DFT results

| Crystal | Space group | Case | Theory | Remark | Result | experimental value |
|---|---|---|---|---|---|---|
| Nd3CoGaSe7 | P63 | - | PBE | - | volume 24.8 Å³/atom | - |
| alpha′-Ag₃In | Pm-3m, no. 221 | - | PBE | without LO-TO splitting | highest zone-center phonon 140 cm-1 | - |
| PbV₂SnO₆ | Fm-3m, no. 225 | - | r²SCAN+rVV10 | - | density of states within about 0.2 eV of the Fermi level 0.309 states/eV per atom; spin polarisation near the Fermi level 99.62 %; largest spin moment on one atom 1.063 μB | - |
| fluorite-type NiSi₂ | - | pressure: 8 GPa | r2SCAN | - | volume 12.4 Å³/atom | NiSi2 (Fm-3m) at ambient pressure: volume 13.17 Å³/atom (diffraction) |
| Pb₂HfTiO₆ | Pmm2, no. 25 | +0.5% isotropic strain within the (100) plane | PBEsol | - | energy relative to the unstrained cell 0.356 meV/atom; mean in-plane stress, positive in tension 1.126 GPa | - |
| rutile HfO₂ | - | - | PBEsol | doubtful: it includes the strain energy of another functional's geometry | energy relative to the fluorite structure -13.30 meV/atom | - |
| ordered Ge₁.₅Si₁.₅N₄ | R3, no. 146 | -2.4% [0001] uniaxial strain | MACE-MPA-0 (machine-learned potential) | - | volume 10.6 Å³/atom | - |
| SnSSe | - | sheet | CHGNet 0.3.0 (machine-learned potential) | without LO-TO splitting | highest zone-center phonon 238 cm-1 | - |
| ordered Hf₀.₂₅Ti₀.₇₅Si₂ | Amm2, no. 38 | under biaxial strain of -3% in the (100) plane, other dimensions fixed | PBEsol | - | density of states within about 0.4 eV of the Fermi level 0.252 states/eV per atom; energy relative to the unstrained cell 29.05 meV/atom; mean in-plane stress, positive in tension -10.85 GPa | - |
| NiAg | P-6m2, no. 187 | - | EAM (force field) | without LO-TO splitting | highest zone-center phonon 226 cm-1 | - |
| WNbAl₁₀ | P312, no. 149 | -2% [0001] uniaxial strain | PET-OMat-S (machine-learned potential) | - | energy relative to the unstrained cell 4.238 meV/atom; uniaxial stress, positive in tension -4.280 GPa | - |
| YHg | Pm-3m, no. 221 | under biaxial strain of +2% in the (001) plane, other dimensions fixed | r2SCAN | - | density of states within about 0.2 eV of the Fermi level 0.760 states/eV per atom; mean Fermi velocity 4.890 10⁵ m/s; energy relative to the unstrained cell 9.745 meV/atom; mean in-plane stress, positive in tension 2.933 GPa | - |
| Si₂ZrO₆ | Immm, no. 71 | - | PBEsol | without LO-TO splitting | highest zone-center phonon 777 cm-1 | - |
| Cu3Zn2O5 | R-3m | - | r2SCAN | - | magnetic moment 0.30 μB/atom | - |
| SbTaAs2Cl2 | P-6m2 | - | rev-vdW-DF2 | - | density of states within about 0.2 eV of the Fermi level 0.518 states/eV per atom | - |
| Ga2AlAs3 | Imm2 | - | PBEsol | - | lattice constant a 4.025 Å; lattice constant b 12.07 Å; lattice constant c 5.684 Å; density 4.705 g/cm³; mean distance to the nearest neighbour 2.461 Å; shortest distance from As to its first shell of neighbours 2.458 Å | - |
| Pr₂MgSnO₆ | P4/mmm, no. 123 | pressure: 10 GPa | PBEsol | - | volume 11.7 Å³/atom | - |
| TiPtS4 | P2/m | at 6 GPa | TPSS | - | volume 17.2 Å³/atom | - |
| ZrTiN₂I₂ | Pmm2, no. 25 | -1.6% [100] uniaxial strain | PBE+D3(BJ) | - | longest distance from I to its first shell of neighbours 3.163 Å; mean transverse strain 0.404 % | - |
| Mg₂SnTiO₆ | Pmm2, no. 25 | - | MACE-MPA-0 (machine-learned potential) | - | lowest optical phonon at the zone centre (negative if imaginary) -121.8 cm⁻¹ | - |
| HfNF | F-43m, no. 216 | -2.4% [111] uniaxial strain | PBEsol | - | lowest optical phonon at the zone centre (negative if imaginary) 247.0 cm⁻¹; mean electronic relative permittivity 6.130 | - |
| wurtzite AlSb | - | -4.5% isotropic strain within the (0001) plane | PBE | - | hole mass (harmonic mean over directions) 0.213 m_e; energy relative to the unstrained cell 47.10 meV/atom; mean in-plane stress, positive in tension -5.910 GPa | unstrained AlSb (F-43m): hole mass 0.4 m_e |
| TaSiC₂ | P-4m2, no. 115 | - | MACE-MPA-0 (machine-learned potential) | - | bulk modulus 154 GPa | - |
| MgSn₂SSe₂ | P-3m1, no. 164 | - | PBE | - | density 5.044 g/cm³; mean distance to the nearest neighbour 2.860 Å; lattice constant a 4.120 Å; lattice constant c 10.12 Å; mean distance from the Sn site to its 6 nearest neighbours 2.975 Å | - |